DFT results

Within hybrid DFT (HSE06), CuSc2O (No. 160) (-3% isotropic strain within the (0001) plane) is found to have a minimum optical phonon frequency ω_min at the Γ point (imaginary modes negative) of 141.8 cm-1.

Within DFT (r2SCAN), Rb4H4TeSSe2 (Cm) is found to have a minimum optical phonon frequency ω_min at the Γ point (imaginary modes negative) of 28.23 cm-1, a mean high-frequency relative permittivity of 2.887 and a static refractive index n(0) averaged over directions of 1.699.

Within DFT (r2SCAN), IrCoZnGa (F-43m) is found to have a heat of formation of -0.24 eV per atom.

Within DFT-PBEsol, MgTaCo2 (No. 123) (+1.6% isotropic strain within the (001) plane) (remark: without LO-TO splitting) is found to have an ω_max(Γ) of 330 cm-1.

Within rVV10, W2SeS2Te (No. 8) ([001] axis strained uniaxially by -0.5%) is found to have a minimum optical phonon frequency ω_min at the Γ point (imaginary modes negative) of 19.62 cm-1.

ScPdAu4 (No. 12) was studied in DFT-PBEsol (remark: without LO-TO splitting), where its ω_max(Γ) equals 215 cm-1.

Pt5Al3 (No. 65) was studied in PET-OMat-S (machine-learned potential), where its cell volume per atom equals 14.8 Å3/atom.

Within DFT (r2SCAN), Ti4PdHg (No. 123) (in the Zr4PdHg lattice) is found to have a mean nearest-neighbour distance of 2.980 Å and an average distance from the Ti site to its first coordination shell of 3.198 Å.

La2O2ClI (No. 99) was studied in HISS+SOC, where its calculated VBM–CBM gap equals 5.00 eV.

ScAs3S6 (No. 160) was studied in PET-OMAD-S+D3(BJ) (machine-learned potential) (remark: without LO-TO splitting), where its ω_max(Γ) equals 382 cm-1.

Within DFT (r2SCAN), Nb9FeRu2 (No. 12) is found to have a cell volume per atom of 16.5 Å3/atom.

Cu5Sn (No. 216) was studied in DFT (LDA), where its density of states within about 0.2 eV of the Fermi energy equals 0.391 states/eV per atom.

Within GFN1-xTB (tight binding), AlB4N5 (No. 119) (-2.25% isotropic strain within the (001) plane) is found to have a cell volume per atom of 6.7 Å3/atom.

MgZn5S2Se4 (No. 8) was studied in HSE03, where its calculated minimum direct energy gap equals 2.523 eV.

Within DFT (r2SCAN), MoAgNi2 (No. 25) (in the MoRuNi2 lattice) is found to have a total EPC strength λ of 1.363 and an electronic MFP λe (T = 300 K) of 1.712 nm.

Within DFT (r2SCAN), TiCr2 (Fd-3m) is found to have a cell volume per atom of 13.2 Å3/atom. Experimentally, TiCr2 (P63/mmc) has a volume of 14.05 Å³/atom (diffraction).